When CdGa4P4Se (No. 160) (+1% uniaxial strain along [0001]) is calculated with HSE, the calculated lowest direct bandgap is 2.075 eV. We ran GGA-PBEsol on Mg5TiSn2 (No. 21) and found that its K0 is 55 GPa. We ran WC on Zn2Ge (No. 225) (on the lattice of Zn2Si) (remark: without LO-TO splitting) and found that its highest optical phonon frequency at Γ is 193 cm-1. When BiSeO (I4/mmm) is calculated with M06-SX, the calculated band gap Eg is 1.19 eV. We ran PET-MAD-S 1.6 (machine-learned potential) on CsBeP (No. 187) (remark: without LO-TO splitting) and found that its highest optical phonon frequency at Γ is 565 cm-1. When baddeleyite-type titanium(IV) oxide (+3% biaxial strain in the (001) plane) is calculated with GGA-PBEsol, the average volume per atom is 10.0 Å³/atom. Experimentally, unstrained TiO2 (P21/c) has a volume of 8.68 Å³/atom (diffraction). When PtZn2Al (No. 59) is calculated with PET-OMAD-S (machine-learned potential), the K0 is 132 GPa. We ran GGA-PBEsol on WRuIr2 (No. 63) and found that its enthalpy of formation is -0.35 eV per atom. We ran HSEsol on CuAlSn2O6 (No. 146) (remark: doubtful) and found that its calculated band gap Eg is 1.14 eV. We ran GGA-PBEsol on PdNiO2 (No. 166) (+1% biaxial strain in the (0001) plane, other dimensions held) (remark: without LO-TO splitting) and found that its highest optical phonon frequency at Γ is 611 cm-1. We ran GGA-PBEsol on Ba2ZrPdO6 (No. 225) and found that its enthalpy of formation is -2.52 eV per atom. When Sr2Ag3In (No. 8) (at 3 GPa) is calculated with r²SCAN, the longest Ag–X distance (X = first-shell neighbor) is 3.558 angstrom and the relative volume change is -5.886 %.